Calculated properties

| Formula | Space group | Case | experiment | Method | Volume [Å^3/atom] |
|---|---|---|---|---|---|
| zirconium monosulfide (ZrS) | No. 194 | - | ZrS (P4/nmm): volume 19.88 Å³/atom (diffraction) | r²SCAN | 18 |
| ZrCrV4C2 | C2/m | 2 + 2 superlattice | - | SevenNet-0 (machine-learned potential) | 12 |
| Ta3Al | No. 63 | - | - | rSCAN | 17 |
| SrNiPtGe | No. 13 | 2 + 2 superlattice | - | PET-OMat-S (machine-learned potential) | 21 |
| NbAsP | No. 13 | 2 + 2 superlattice | - | PET-MAD-S 1.6 (machine-learned potential) | 17 |
| wurtzite germanium carbide | - | - | - | r2SCAN+D3(BJ) | 12 |
| TiNi2Al2 | No. 160 | - | - | MACE-MPA-0 (machine-learned potential) | 13 |
| wurtzite HgTe | P63mc | - | HgTe (F-43m): volume 33.70 Å³/atom (diffraction) | Stillinger-Weber (force field) | 34 |